PBEsol gives 3C-carborundum (-1% [110] uniaxial strain) a density of 3.226 g/cm³, a mean distance to the nearest neighbour of 1.882 Å, a shortest distance from Si to its first shell of neighbours of 1.882 Å, a longest distance from Si to its first shell of neighbours of 1.889 Å and a mean transverse strain of 0.158 %. Experiment gives unstrained SiC (β, F-43m) a density of 3.2 g/cm³ (powder).
HSE06@PBE predicts that rutile GeO2 (space group P42/mnm) has a calculated band gap of 3.42 eV. In the lab, it shows a band gap of 4.68 eV (rutile, 10 K, optical absorption).
PBEsol predicts that Mg2CaC3N6 (space group C2/m) has a density of 2.434 g/cm³, a mean distance to the nearest neighbour of 1.493 Å, a lattice constant a of 5.862 Å, a lattice constant b of 10.16 Å, a lattice constant c of 5.158 Å and a β of the conventional cell of 112.1 °.
RPBE predicts that zinc germanium dinitride (ZnGeN2) (space group R-3m) (+1.2% (0001) biaxial strain) has a hole mass (harmonic mean over directions) of 0.660 m_e, an energy relative to the unstrained cell of 3.960 meV/atom and a mean in-plane stress, positive in tension of 5.276 GPa.
PET-OMat-S (machine-learned potential) predicts that Ag (space group Fm-3m) (-3% biaxial strain in the (001) plane) has a volume of 17.6 Å³ per atom. In the lab, unstrained Ag (Fm-3m) shows a volume of 17.05 Å³/atom (293 K, diffraction).
PBEsol predicts that LiMgAs (space group F-43m) (at 5 GPa) (remark: without LO-TO splitting) has a highest zone-center phonon frequency of 365 cm⁻¹.
r²SCAN+D3(BJ) predicts that RuSe2 (space group P42/mnm) has a formation energy of -0.22 eV per atom. Experimentally, RuSe2 (Pa-3) has a formation enthalpy of -175.3 kJ/mol, or -0.6056 eV/atom (298.15 K, weighted average of second- and third-law evaluations, selenium vapour pressure).
LDA (VWN) predicts that hafnium nickel germanide (HfNiGe) (space group F-43m) (-1.2% (001) biaxial strain) (remark: doubtful) has a mean electron effective mass of 0.63 electron masses.
r2SCAN predicts that NbWMo2 (space group Fm-3m) has a density of states within about 0.2 eV of the Fermi level of 0.461 states/eV per atom, a mean Fermi velocity of 7.541 10⁵ m/s, a shear modulus (Hill average) of 116.6 GPa, a Young's modulus (Hill average) of 304.6 GPa, an elastic constant C11 of 474.1 GPa and an elastic constant C12 of 154.8 GPa.
PBEsol predicts that CsCl-type AuMg has an electron-phonon coupling constant λ of 0.371 and an electrons' mean free path at 300 K of 16.48 nm.
PBEsol predicts that ZrV intermetallic (space group Pm-3m) has a density of 6.643 g/cm³, a mean distance to the nearest neighbour of 2.847 Å, a mean distance from V to its 8 nearest neighbours of 2.847 Å and a mean distance from Zr to its 8 nearest neighbours of 2.847 Å.
PBEsol predicts that hafnium titanium boride (HfTiB2) (space group P4/mmm) (constrained to the HfTiC2 lattice) has a mean distance to the nearest neighbour of 2.228 Å and a mean distance from the B site to its 6 nearest neighbours of 2.234 Å.